Computed values

Within GGA-PBEsol, rhombohedral Sc2In3Al2N7 (R3m) (+1.5% uniaxial strain along [0001], other dimensions held) is found to have a mean electron mass of 0.50 m_e.
rhombohedral VPtPd12Al12 (R-3) was studied in GGA-PBE, where its net moment equals 0.08 μB/atom.
orthorhombic SnSi5Ge6 (Pmm2) (+0.75% uniaxial strain along [010]) was studied in GGA-PBEsol, where its longest distance from Ge to its first shell of neighbours equals 2.618 Å and its mean transverse strain equals -0.168 %.
Experimentally, CuAl (body-centered orthorhombic) has a band gap of 0 eV (metallic, no gap). Within GGA-PBEsol, CuAl (P-6m2) is found to have a computed band gap of 0.00 eV.
ZrCoBi (F-43m) was studied in LDA, where its mean electron mass equals 1.57 m_e.
In experiments on MnSeO4 (α, NiSO4 type, Cmcm), the ordered moment is 4.76 μB (for Mn, 5 K, neutron diffraction). Within HSE, orthorhombic MnSeO4 (manganese(II) selenate) (Cmcm) (spins ferromagnetic) is found to have a largest spin moment on one atom of 4.596 μB.
FePdGeSi (P21) was studied in GGA-PBE (remark: doubtful), where its density of states within about 0.2 eV of the Fermi level equals 0.293 states/eV per atom.
Within LAK, tetragonal ordered Hf0.25Zr0.75N (P4/mmm) is found to have a density of states at the Fermi level of 0.303 states/eV per atom.
Within LDA, GeSiO4 (C2221) (+1% biaxial strain in the (010) plane) is found to have a computed band gap of 4.24 eV.
Within GGA-PBE, cubic NbAs (niobium monoarsenide) (Fm-3m) is found to have a density of states within about 0.2 eV of the Fermi level of 0.925 states/eV per atom and a mean Fermi velocity of 5.249 10⁵ m/s.
Within r2SCAN+rVV10, monoclinic PtReSe2Te2 (Pm) is found to have a mean distance from the Re site to its 6 nearest neighbours of 2.603 Å.
Within r²SCAN, TlZnCoF6 (P-31c) is found to have a largest spin moment on one atom of 2.830 μB.
Within PBE+D3(BJ), hexagonal ordered InSe0.5S0.5 (P-6m2) is found to have a computed band gap of 0.53 eV.
monoclinic CoPdSi2 (P21) (+2% biaxial strain in the (001) plane) was studied in GGA-PBE, where its density of states within about 0.2 eV of the Fermi level equals 0.425 states/eV per atom.
rhombohedral CsNaO8I2 (R-3m) was studied in SevenNet-l3i5+D3(BJ) (machine-learned potential), where its bulk modulus equals 15 GPa.
hexagonal MnVTe4 (P-6m2) was studied in rev-vdW-DF2, where its density of states within about 0.2 eV of the Fermi level equals 0.664 states/eV per atom, its spin polarisation near the Fermi level equals -47.61 % and its largest spin moment on one atom equals 2.611 μB.
Cd2HgS3 (I-4m2) (-1% biaxial strain in the (001) plane) was studied in PET-OMat-S+D3(BJ) (machine-learned potential), where its lowest optical phonon at the zone centre (negative if imaginary) equals 28.03 cm⁻¹.
trigonal Tl4V2O7 (thallium pyrovanadate) (P-3m1) (+1% uniaxial strain along [1-100]) was studied in GGA-PBE, where its hole mass (harmonic mean over directions) equals 0.711 m_e, its energy relative to the unstrained cell equals 0.081 meV/atom and its uniaxial stress, positive in tension equals 0.142 GPa.
CdZnHf2O6 (R3) was studied in MACE-MPA-0 (machine-learned potential), where its volume equals 12.7 Å³/atom.
In the lab, unstrained HgSe (F-43m) shows a highest zone-centre phonon of 133 cm⁻¹ (90 K, Raman scattering). cinnabar-type mercuric selenide (+0.75% biaxial strain in the (0001) plane) was studied in PBE+D3(BJ) (remark: without LO-TO splitting), where its top optical phonon equals 210 cm-1.
cubic ordered SnSe0.75S0.25 (Pm-3m) (+3.6% biaxial strain in the (111) plane, other dimensions held) was studied in GGA-PBE (remark: doubtful), where its energy relative to the unstrained cell equals 22.52 meV/atom.
trigonal SnSSe (P3m1) (+2.4% uniaxial strain along [1-100], other dimensions held) was studied in PBE0@PBE, where its computed smallest direct gap equals 2.217 eV.
Within r²SCAN, rhombohedral NaLiNb2O6 (R3) (-0.8% uniaxial strain along [0001]) is found to have a hole mass (harmonic mean over directions) of 2.790 m_e.
Ti5RuAlC3 (R3m) (+2% uniaxial strain along [0001]) was studied in GGA-PBE, where its density of states within about 0.2 eV of the Fermi level equals 0.465 states/eV per atom, its energy relative to the unstrained cell equals 4.669 meV/atom and its uniaxial stress, positive in tension equals 5.489 GPa.